{"compound": "Rb3RhO2", "space_group": "P41212", "method": "HSE", "calculated smallest direct gap [eV]": 3.05}
{"compound": "V3O5", "space_group": "C2/c", "method": "r2SCAN+U", "remark": "the magnetic order is undecided", "maximum on-site magnetic moment [μ_B]": 1.57, "magnetisation μ0M [T]": 0.60, "FM stabilisation energy against the most favourable competing order [meV per magnetic atom]": 1, "experiment": "V3O5 (P2/c): ordered moment 1.28 μB (for V, the largest among four V sites, at 1.5 K, by neutron diffraction, on a powder)"}
{"compound": "IrSiTe", "space_group": "R-3m", "system": "no spin", "method": "r2SCAN+rVV10", "formation enthalpy [eV/atom]": -0.46}
{"compound": "CaNiMoO4(O2)", "space_group": "P2_12_12_1", "method": "r2SCAN+U", "average volume per atom [Å3/atom]": 12.3}
{"compound": "Mg6ZnFe17O31N", "space_group": "P1", "method": "r²SCAN", "average volume per atom [Å3/atom]": 10.4}
{"compound": "Sc3Ti12MnC16", "space_group": "Im-3m", "method": "r²SCAN", "maximum on-site magnetic moment [μ_B]": 2.39, "magnetisation μ0M [T]": 0.08, "magnitude of the spin polarisation P at the Fermi energy [%]": 5, "FM stabilisation energy against the most favourable competing order [meV per magnetic atom]": 9}
{"compound": "SrSn2Se5", "space_group": "Cmcm", "method": "r²SCAN", "average volume per atom [Å3/atom]": 26.9}
{"compound": "Sr4Y2(Se2)(P2Se6)Se4", "space_group": "P-1", "method": "r²SCAN", "formation enthalpy [eV/atom]": -1.50}
{"compound": "LiNiVO4", "space_group": "C2/c", "method": "r2SCAN+U", "net spin moment [μB/atom]": 0.00}
{"compound": "YCr", "space_group": "P6/mmm", "method": "r²SCAN", "net spin moment [μB/atom]": 0.00}
{"compound": "CsAgI2", "space_group": "I4/mcm", "system": "(312) surface", "method": "r²SCAN", "γ_surf [J m⁻²]": 0.11}
{"compound": "Ta2Se5", "space_group": "Pm", "method": "r2SCAN+rVV10", "mass density [g cm⁻³]": 7.48, "E_hull (compound itself excluded from the hull) [meV/atom]": 22, "cohesive energy (E_coh) [eV/atom]": 5.13, "DOS(EF) [per eV per atom]": 0.14}
{"compound": "BaTi2PdAs4", "space_group": "P-1", "method": "r²SCAN", "average volume per atom [Å3/atom]": 21.6}
{"compound": "Ba2ZnTeO6", "space_group": "Fm-3m", "system": "(111) surface", "method": "r2SCAN+rVV10", "IP [eV]": 4.76}
{"compound": "TeS2", "space_group": "P-3m1", "method": "G0W0@HSE06 with spin-orbit coupling", "E_inv (G0W0, negative for inverted bands) [eV]": 0.82, "energy margin of the topological classification (G0W0) [eV]": 0.82}
{"compound": "Y2GeS", "space_group": "R-3m", "method": "r2SCAN+rVV10", "incompressibility [GPa]": 77}